First-principles data

* aluminum nitride, (11-20) film, about 8 Å thick: GGA-PBEsol EA 3.02 eV
* molybdenum, (110) film, about 9 Å thick: GGA-PBE work function 4.60 eV
* In2GaP3 [I-4m2]: GGA-PBE mean atomic volume 24.5 Å³/atom
* GaIn4As5 [Imm2]: CHGNet 0.3.0 (machine-learned potential) mean atomic volume 28.4 Å³/atom
* rhodium dioxide [P4_2/mnm]: GGA-PBEsol average DOS within approximately ±0.4 eV of the Fermi level 0.597 states/eV per atom
* hexagonal sodium bismuthide (0001) [P6_3/mmc], 14.4 Å film: GGA-PBE (remark: doubtful: the gap is so narrow that the bands may be crossed or inverted) calculated energy band gap 0.08 eV; vs measured: Na3Bi (6-layer polytype, P63/mmc): band gap = 0.07 eV (film, 4 layers, 4.5 K, scanning tunnelling spectroscopy)
* rock-salt ZnO [Fm-3m], neutral H interstitial, 32-atom cell, Zn-rich: GGA-PBEsol (remark: doubtful) formation energy E_f 1.80 eV
* rutile VO2 [P42/mnm], (001) surface, 6.8 Å film: LDA work function 4.74 eV; vs measured: VO2 (P21/c): work function = 4.81 eV
* ZrHfC2 (10-10) [R-3m], 5.7 Å film: GGA-PBEsol average DOS within approximately ±0.2 eV of the Fermi level 0.614 states/eV per atom
* HgCd3Te4 [P-43m]: r²SCAN heat of formation -0.47 eV atom⁻¹
* CuCoSi4 (11-20) [R-3m], 5.8 Å film: GGA-PBE average DOS within approximately ±0.2 eV of the Fermi level 0.511 states/eV per atom
* Nb6Si2CN3 [Amm2]: PET-MAD-S 1.6 (machine-learned potential) Debye temperature ΘD from the average sound velocity 510.4 K
* cristobalite-type boron arsenate, V_B[0] center, 30-atom cell, from the pure elements: GGA-PBEsol formation energy E_f 11.25 eV
* Zr2Hf2Ba4S11O [I4/mmm]: AM05 (remark: doubtful: it includes the strain energy of another functional's geometry) mixing energy relative to Ba2HfZrO6 and Ba2HfZrS6 in the P4/mmm structure 8.512 meV/atom
* RuTiSi (001) [Pnma], 3.6 Å film: GGA-PBE average DOS within approximately ±0.2 eV of the Fermi level 1.036 states/eV per atom
* Ga3AlP4 [P-4m2]: GGA-PBEsol cell length a 3.852 Å, lattice constant c 10.88 Å
* CoPtNi [P3m1], (11-20) surface, 6.6 Å film: GGA-PBE net magnetic moment μ 1.03 μB per atom
* BeFeCoSi [F-43m], (110) surface, 7.5 Å film: GGA-PBEsol (remark: doubtful) calculated energy band gap 0.00 eV
* TiS2 [P63/mmc], sheet, 4 layers: rev-vdW-DF2 average nearest-neighbor distance ⟨dNN⟩ 2.441 Å, thickness between the outermost atoms 21.24 Å, average spacing between neighboring layers 6.074 Å
* aluminum arsenide (110), 4.1 Å film: GGA-PBE calculated energy band gap 1.93 eV; vs measured: bulk AlAs (zincblende, F-43m): band gap = 2.15 eV (298 K)
* PtSeTe [P3m1], neutral F interstitial, 27-atom cell: vdW-DF-C09 average DOS within approximately ±0.4 eV of the Fermi level 0.294 states/eV per atom
* GaInSe2 [R3m], I_Se center (next to 3 Ga), under +2% of biaxial strain in the (0001) plane (on the ordered crystal's own axes), 1 in 14: PBE+D4 (remark: doubtful: it includes the strain energy of another functional's geometry) substitution energy E_sub 0.82 eV
* Si2GeSn (11-20) [R3m], 10.2 Å film, hydrogen-capped: r²SCAN E_vac − E_VBM 4.61 eV
* Ga3AlN3As [P3m1], neutral Ga vacancy (next to 3 N), 32-atom cell: GGA-PBEsol average DOS within approximately ±0.4 eV of the Fermi level 0.147 states/eV per atom